Computed values

compound  space group  system  method  remark  result  measured
orthorhombic Cd3ZnSeTe3  Pmm2, orthorhombic  -  DFT-r2SCAN  -  formation energy -0.61 eV per atom  -
cubic NaKInGaF6  F-43m, cubic  -  DFT-HSE06  doubtful: it includes the strain energy of another functional's geometry  formation energy referenced to the Fm-3m phases of NaIn2GaF6 and NaK2GaF6 1.118 meV per atom  -
GaAlInB2N5  Cm  -  MACE-MPA-0 (machine-learned potential)  -  elastic-constant Debye temperature TD 687.8 K  -
cubic NbCr3C4  Pm-3m, cubic  -  DFT-PBEsol  -  net magnetization 0.47 μB/atom  -
rhombohedral SrMgZn2  R-3m, rhombohedral  -  DFT-r2SCAN  -  electrical resistivity at 300 K 20.0 micro-ohm cm  -
B20 RuGe  P213  -  DFT-PBEsol  -  lowest q = 0 optical phonon frequency ν_opt (minus sign if imaginary) 118.2 cm-1  -
cubic BaSr3Pd  Pm-3m, cubic  -  SCAN+rVV10  -  formation energy -0.28 eV per atom  -
tetragonal Cu2GaBS4  I-4, tetragonal  -  DFT-PBEsol  -  volume per atom 16.0 Å^3/atom  -
tetragonal Au2CuSbS4  I-42m, tetragonal  at the lattice parameters of Ag2CuSbS4  r²SCAN+SOC  -  DOS within ~0.2 eV of EF 0.320 states/eV per atom  -
tetragonal Zr2Si2TeSe  P4mm, tetragonal  -  DFT-PBEsol  -  volume per atom 19.6 Å^3/atom  -
rhombohedral PSeBr  R3m, rhombohedral  -  r²SCAN+D3(BJ)  -  formation energy -0.17 eV per atom  -
RbZnSb  P-6m2  -  DFT-PBEsol  -  formation energy -0.36 eV per atom  -
trigonal Al2BP2As  P3m1, trigonal  -  mBJ  -  reciprocal of the direction-averaged inverse hole effective mass 0.336 m_0  -
RuRh2Zn  P4/mmm  -  DFT-PBEsol  without LO-TO splitting  highest phonon wavenumber at q = 0 (without LO–TO splitting) 256 cm-1  -
BaSr3Mg2As3P  Cm  -  DFT-r2SCAN  -  average distance from As to its 2 nearest neighbors 2.773 Å; average distance from P to its 2 nearest neighbors 2.609 Å  -
hexagonal Hf6NiGe2  P-62m, hexagonal  -  DFT-HSE06  -  DOS within ~0.2 eV of EF 0.566 states/eV per atom  -
monoclinic Cu2ZnCdV2O8  C2/m, monoclinic  biaxially strained by +4.5% in the (001) plane  DFT-PBEsol  -  mean high-frequency relative permittivity 6.302; n_avg (long-wavelength limit, mean over directions) 2.510  -
Cr2Ge2STe3  R3m  -  DFT-PBEsol  -  formation energy -0.03 eV per atom  -
cubic NaMgIrH6  F-43m, cubic  -  DFT-r2SCAN  -  formation energy -0.45 eV per atom  -
rhombohedral Zn3InAlS6  R3m, rhombohedral  at the lattice parameters of Zn3GaAlS6  rVV10  -  lowest q = 0 optical phonon frequency ν_opt (minus sign if imaginary) 30.78 cm-1  -
cubic Mn3ZnC  Pm-3m, cubic  biaxially strained by -2.4% in the (110) plane  DFT-HSE06  -  DOS within ~0.2 eV of EF 0.117 states/eV per atom; spin polarization around the Fermi energy 27.16 %; largest on-site spin moment 3.641 μ_B; strain energy 13.81 meV per atom; average in-plane stress (σxx + σyy)/2 (tensile > 0) -7.038 GPa  unstrained Mn3ZnC (cubic, Pm-3m): ordered moment = 1.6 μB (for Mn, ferromagnetic cubic phase, between 233 K and 380 K)
KRb2F3  I4/mmm  -  DFT-PBEsol  -  calculated energy band gap 3.39 eV  -
tetragonal Cd5S3Se2  I-4m2, tetragonal  +2% strain along the [001] axis, no transverse cell relaxation  DFT-r2SCAN  -  strain energy 2.258 meV per atom; uniaxial normal stress (compression negative) 1.337 GPa  -
cubic NiAgIn  F-43m, cubic  -  DFT-HSE06  -  lowest q = 0 optical phonon frequency ν_opt (minus sign if imaginary) 124.5 cm-1  -
rhombohedral CsNaPdH2  R3m, rhombohedral  -  DFT-PBEsol  without LO-TO splitting  highest phonon wavenumber at q = 0 (without LO–TO splitting) 1863 cm-1  -
Bi4Te4SeS  P2/m  -  rVV10  -  formation energy -0.31 eV per atom  -
trigonal Rb2PdF6  P-3m1, trigonal  -  r²SCAN+D3(BJ)  -  lowest q = 0 optical phonon frequency ν_opt (minus sign if imaginary) 79.45 cm-1; mean high-frequency relative permittivity 2.487; n_avg (long-wavelength limit, mean over directions) 1.577; linear birefringence (e-ray index minus o-ray index) -0.041  -
ferroelectric LiNbO3  -  uniaxial strain ∥ [0001]: +1.2%  DFT-HSE06  -  calculated energy band gap 5.03 eV  unstrained LiNbO3 (R3c): optical gap = 3.85 eV (optical absorption)
tetragonal Rb2SeCl4IBr  I4mm, tetragonal  biaxially strained by -1.2% in the (110) plane  DFT-PBEsol  without LO-TO splitting  highest phonon wavenumber at q = 0 (without LO–TO splitting) 267 cm-1  -
CsFeF6  R-3m  -  DFT-HSE06  without LO-TO splitting  highest phonon wavenumber at q = 0 (without LO–TO splitting) 686 cm-1  -
trigonal Hf2TiTe6  P-3m1, trigonal  biaxially strained by -1% in the (0001) plane  HSE06+D3(BJ)  -  DOS within ~0.2 eV of EF 0.257 states/eV per atom; strain energy 1.989 meV per atom; average in-plane stress (σxx + σyy)/2 (tensile > 0) -1.038 GPa  -
2H-VTe2  -  -  r²SCAN+rVV10  -  formation energy -0.41 eV per atom  -